First-principles data

## NaCsH2O2 in Pm
MACE-MPA-0 (machine-learned potential) results
remark: doubtful: it relaxed to a cell whose proportions differ from the given one's by over 8%; without LO-TO splitting
top optical phonon: 3706 cm-1

## ordered In2S1.5Te1.5 in P2/m
PBE+D3(BJ) results
remark: without LO-TO splitting
top optical phonon: 260 cm-1

## hafnium tantalum carbide (HfTaC2) in P4/mmm
GGA-PBEsol results
remark: without LO-TO splitting
top optical phonon: 645 cm-1

## Fe7Co intermetallic in Cmmm
MACE-MPA-0 (machine-learned potential) results
remark: without LO-TO splitting
top optical phonon: 272 cm-1

## cubic perovskite PbCsBr3, uniaxially strained by -0.8% along [111]
GGA-PBEsol results
remark: without LO-TO splitting
top optical phonon: 92 cm-1

## Al2B3As5 in R3m
PET-OMat-S (machine-learned potential) results
remark: without LO-TO splitting
top optical phonon: 664 cm-1

## zinc selenide (ZnSe) in P4/nmm, ε_biax = +3% in the (001) plane
PET-MAD-S 1.6+D3(BJ) (machine-learned potential) results
remark: without LO-TO splitting
top optical phonon: 234 cm-1
experiment: unstrained ZnSe (zincblende, F-43m): highest zone-centre phonon = 207 cm⁻¹ (Raman scattering)

## PbZrNBi in P3m1
PET-OMAD-S (machine-learned potential) results
remark: without LO-TO splitting
top optical phonon: 598 cm-1

## yttrium cobalt germanide (YCo6Ge6) in P6/mmm
PET-OMat-S (machine-learned potential) results
remark: without LO-TO splitting
top optical phonon: 335 cm-1

## Cs3Cl2Br in Immm, uniaxially strained by -3.6% along [100]
GGA-PBEsol results
remark: without LO-TO splitting
top optical phonon: 121 cm-1

## ScCuTe2 in P3m1, +2% uniaxial strain along [11-20], other dimensions held
GGA-PBE results
remark: without LO-TO splitting
top optical phonon: 212 cm-1

## Cs3FBr2 in P-6m2
DFT-LDA results
remark: without LO-TO splitting
top optical phonon: 171 cm-1

## RbPbIClBr in Pmmm
PET-MAD-S 1.6 (machine-learned potential) results
remark: without LO-TO splitting
top optical phonon: 139 cm-1

## cubic PbTiO3 in Pm-3m, started as Pmmm
GGA-PBE results
remark: without LO-TO splitting
top optical phonon: 462 cm-1
experiment: PbTiO3 (tetragonal perovskite, P4mm): highest zone-centre phonon = 626.8 cm⁻¹ (ceramic, 300 K, unpolarised Raman)

## CrFe2Co2Ni7 in P-4m2
MEAM (force field) results
remark: without LO-TO splitting
top optical phonon: 299 cm-1

## strontium titanium bismuth oxide (Sr2TiBiO6) in P4/mmm
SevenNet-0 (machine-learned potential) results
remark: without LO-TO splitting
top optical phonon: 719 cm-1

## FePtNi6 intermetallic in P4/mmm
PET-OMat-S (machine-learned potential) results
remark: without LO-TO splitting
top optical phonon: 273 cm-1

## ordered Ga0.5Al0.5Sb in P-4m2, ε_biax = -3% in the (001) plane
PET-OMAD-S (machine-learned potential) results
remark: without LO-TO splitting
top optical phonon: 334 cm-1

## ZrSSe in P3m1
MACE-MPA-0+D3(BJ) (machine-learned potential) results
remark: without LO-TO splitting
top optical phonon: 302 cm-1

## 2H-InAgO2 in P6_3/mmc
MACE-MPA-0 (machine-learned potential) results
remark: without LO-TO splitting
top optical phonon: 552 cm-1
experiment: InAgO2 (3-layer polytype, R-3m): highest zone-centre phonon = 614 cm⁻¹ (powder, Raman)

## tungsten selenide (WSe2), two-dimensional (2D) nanosheet, both in-plane lattice constants changed by -0.5%
GGA-PBEsol results
remark: without LO-TO splitting
top optical phonon: 311 cm-1

## LiHS in Ama2
GGA-PBEsol results
remark: without LO-TO splitting
top optical phonon: 2529 cm-1

## Al5P2As2Sb in R3m
PET-OMAD-S (machine-learned potential) results
remark: without LO-TO splitting
top optical phonon: 440 cm-1

## CuSbPBr in P3m1
MACE-MPA-0+D3(BJ) (machine-learned potential) results
remark: without LO-TO splitting
top optical phonon: 232 cm-1

## molybdenum boride (Mo3B) in Cmcm
GGA-PBE results
remark: without LO-TO splitting
top optical phonon: 571 cm-1

## I-AuBr in I4_1/amd
r²SCAN+D3(BJ) results
remark: without LO-TO splitting
top optical phonon: 240 cm-1

## indium aluminum gallium sulfide (In4Al3GaS12) in R3
SevenNet-l3i5 (machine-learned potential) results
remark: without LO-TO splitting
top optical phonon: 346 cm-1

## NbN in Fm-3m
vdW-DF-C09 results
remark: without LO-TO splitting
top optical phonon: 404 cm-1

## Nb2Mo3Co3 intermetallic in Amm2
PET-OMat-S (machine-learned potential) results
remark: without LO-TO splitting
top optical phonon: 268 cm-1

## cubic MoC in Fm-3m
PET-OMat-S (machine-learned potential) results
remark: without LO-TO splitting
top optical phonon: 359 cm-1

## cubic BiK3
rev-vdW-DF2 results
remark: without LO-TO splitting
top optical phonon: 112 cm-1

## Sr2ScNbO6 in Amm2
MACE-MPA-0 (machine-learned potential) results
remark: without LO-TO splitting
top optical phonon: 764 cm-1